First-principles data

Compound  Symmetry  Case  Theory  Remark  Result  experimental value
(001) Fe3C-type Pt3Si surface  -  slab thickness = 13.8 Å  r2SCAN meta-GGA  -  calculated VBM–CBM gap 0.00 eV  -
Ba3 In1 O9 Ti2  P-3m1  neutral B in an interstitial position, 30-site supercell, all Δμ = 0 relative to the elemental phases  BLYP  doubtful: it includes the strain energy of another functional's geometry  energy of formation -1.77 eV  -
(100) Co1 Ni4 Pt4 surface  I4/mmm  slab thickness = 4.0 Å  HISS  -  electronic density of states near the Fermi level (within about 0.2 eV) 0.152 states/eV per atom; spin polarization near the Fermi level 63.56 %; largest atomic spin magnetic moment 2.572 μB  -
(001) Hf1 Nb1 Sn1 surface  I4/mmm  slab thickness = 15.2 Å  r2SCAN+rVV10  -  electronic density of states near the Fermi level (within about 0.2 eV) 0.433 states/eV per atom  -
(001) C3 Mo1 Ti3 surface  Cmcm  slab thickness = 8.6 Å  DFT-LDA  doubtful: it includes the strain energy of another functional's geometry  surface energy σ 2.16 J/m2  -
TaCo6Ge6  P6/mmm  -  PET-OMat-S (machine-learned potential)  -  bulk modulus B0 176 GPa  -
LaCoSb2  P4/nmm  neutral Sb vacancy (8-fold site), 32-atom cell  r2SCAN meta-GGA  -  electronic density of states near the Fermi level (within about 0.4 eV) 0.548 states/eV per atom; spin polarization near the Fermi level -23.82 %; net spin magnetic moment per cell 10.32 μB; largest atomic spin magnetic moment 1.386 μB  -
Cu4 W1  Pm  neutral vacant Cu site (next to 8 Cu and 2 W), supercell size: 30 atoms, chemical potential limit: Cu-rich  BEEF-vdW  doubtful: it includes the strain energy of another functional's geometry  energy of formation -0.27 eV  -
(110) tungsten diphosphide surface  C2/m  slab thickness = 8.7 Å  r2SCAN+SOC  doubtful: it includes the strain energy of another functional's geometry  surface energy σ 1.36 J/m2  -
Cu1 Ga1 N1 Sr1  P4/nmm  neutral vacant Sr site, 32-site supercell, all Δμ = 0 relative to the elemental phases  OFR2  doubtful: it includes the strain energy of another functional's geometry  energy of formation 4.36 eV  -
(001) diyttrium carbide surface  Fd-3m  slab thickness = 5.1 Å  r2SCAN+SOC  -  vacuum work function 2.80 eV  Y2C (R-3m): work function = 2.9 eV (polycrystal, photoelectron spectroscopy)
Cd2SSe  P-1  neutral S vacancy (site 1 of 2), 36-atom cell, from the pure elements  WC  doubtful: it includes the strain energy of another functional's geometry  energy of formation 2.00 eV  -